Simulation summary

We ran DFT-LDA on Ni3Sb (Pm-3m) and found that its wavenumber of the lowest-lying optical phonon at the Brillouin zone centre (negative if imaginary) is 145.7 1/cm.
When GaInS3 (No. 148) is calculated with MACE-MPA-0 (machine-learned potential) (remark: without LO-TO splitting), the highest Γ-point phonon frequency is 320 1/cm.
When ordered Ga0.5Al0.5Bi (No. 156) is calculated with PBEsol+D3(BJ), the wavenumber of the lowest-lying optical phonon at the Brillouin zone centre (negative if imaginary) is 22.16 1/cm.
When MnRb2CsF7 (No. 127) is calculated with PBE+U, the enthalpy of formation is -2.92 eV/atom.
We ran DFT (PBE) on Ti8CN7 (Cmmm) and found that its enthalpy of formation is -1.64 eV/atom.
When δ-tungsten mononitride (No. 187) is calculated with LAK, the electronic DOS in a window of about ±0.2 eV centered on the Fermi energy is 0.518 states/eV per atom and the ⟨vF⟩ is 7.042 10⁵ m/s.
When orthorhombic perovskite potassium niobate (started as Amm2) is calculated with DFT (PBEsol), the enthalpy of formation is -2.72 eV/atom. In the lab, it shows a formation enthalpy of -1336 kJ/mol (orthorhombic perovskite, powder, 298 K, oxide melt solution calorimetry with thermochemical cycle).
When Hf3Si3N8 (P-6) is calculated with PET-OMat-S (machine-learned potential), the atomic volume is 13.7 A^3/atom.
When SrPtAs (P63/mmc) is calculated with DFT (PBE), the atomic volume is 24.2 A^3/atom.
When WSi3O8 (No. 5) is calculated with DFT (PBEsol) (remark: doubtful: a missing or small moment may come from starting with too little spin, or none), the CBM effective mass is 3.24 m_e.
We ran DFT (PBEsol) on ordered Li0.8Na0.2F (No. 139) and found that its crystal density is 2.648 g/cm3, its average nearest-neighbour interatomic distance is 1.969 angstrom, its cell length a is 2.984 angstrom, its unit-cell parameter c is 20.53 angstrom and its mean Na-site bond distance (CN = 4) is 2.110 angstrom.
We ran r2SCAN meta-GGA on Ge2Sn (No. 44) (remark: doubtful) and found that its electronic DOS in a window of about ±0.2 eV centered on the Fermi energy is 0.018 states/eV per atom.
When cubic K2SnBr6 (Fm-3m) is calculated with RPBE, the calculated energy band gap is 1.18 eV.
We ran PW91 on CuCaOS (No. 47) and found that its calculated energy band gap is 0.00 eV.
When SnTaSe4 (No. 187) is calculated with DFT-LDA, the atomic volume is 22.3 A^3/atom.
We ran rev-vdW-DF2 on Mg3GeO4 (No. 8) and found that its CBM effective mass is 0.46 m_e.
We ran MACE-MPA-0 (machine-learned potential) on VTi3O8 (No. 115) (-3% uniaxial strain along [001]) and found that its atomic volume is 11.6 A^3/atom.
We ran PBEsol+D3(BJ) on CuBa2S3 (No. 174) and found that its electronic DOS in a window of about ±0.2 eV centered on the Fermi energy is 0.803 states/eV per atom, its spin polarization near the Fermi level is -21.19 % and its largest local magnetic moment (spin contribution) is 0.244 μB.
We ran DFT (PBE) on PtIn2 (Fm-3m) (-1% biaxial strain in the (001) plane) and found that its atomic volume is 22.3 A^3/atom. Experiment gives unstrained PtIn2 (Fm-3m) a volume of 21.48 Å³/atom (diffraction).
We ran DFT (PBEsol) on CoFeO2 (No. 10) (-2.25% biaxial strain in the (100) plane) (remark: doubtful) and found that its E(ε) − E(0) is 8.466 meV per atom.
We ran PBEsol+D3(BJ) on an atomically thin sheet of ordered GaTe0.5Se0.5 and found that its wavenumber of the lowest-lying optical phonon at the Brillouin zone centre (negative if imaginary) is 47.16 1/cm.
When MnP-type iron monophosphide (No. 62) (+1.12% shear strain between [010] and [001]) is calculated with DFT (PBEsol), the magnetic moment is 0.00 Bohr magnetons per atom.
We ran DFT (PBE) on TaTiC2 (No. 10) and found that its electronic DOS in a window of about ±0.4 eV centered on the Fermi energy is 0.294 states/eV per atom.
When SnGe (P63mc) is calculated with DFT (PBE), the atomic volume is 29.9 A^3/atom.
We ran DFT (PBE) on Al2B3N3P2 (No. 8) (at 5 GPa) and found that its hole effective mass (harmonic mean over directions) is 0.441 m_e.
When TaScBa2O6 (No. 123) (-2.4% biaxial strain in the (001) plane) is calculated with r2SCAN meta-GGA, the static dielectric constant ε0 is 61.5.
When AlB5N6 (No. 187) is calculated with HSE06 hybrid DFT, the calculated lowest direct band-gap energy E_dir is 4.004 eV.
We ran HSE06 hybrid DFT on AlIn2As3 (No. 119) (on the lattice of In2AlP3) and found that its calculated energy band gap is 1.65 eV.
When ZrTi3O8 (P-4m2) (+1.5% uniaxial strain along [110]) is calculated with PET-OMat-S (machine-learned potential), the E(ε) − E(0) is 1.248 meV per atom and the longitudinal stress in uniaxial tension (+) or compression (−) is 2.159 GPa.
When SnTiS4 (No. 156) (+2% biaxial strain in the (0001) plane, other dimensions held) is calculated with GW (G0W0 from PBE), the calculated lowest direct band-gap energy E_dir is 1.569 eV.
When SnZrHf2O8 (No. 115) is calculated with DFT (PBEsol), the crystal density is 8.687 g/cm3, the average nearest-neighbour interatomic distance is 2.051 angstrom, the cell length a is 3.565 angstrom, the unit-cell parameter c is 10.45 angstrom and the mean Sn-site bond distance (CN = 4) is 2.059 angstrom.
We ran LDA (VWN) on Co3Ru2Si10 (I4/mmm) and found that its electronic DOS in a window of about ±0.4 eV centered on the Fermi energy is 0.423 states/eV per atom.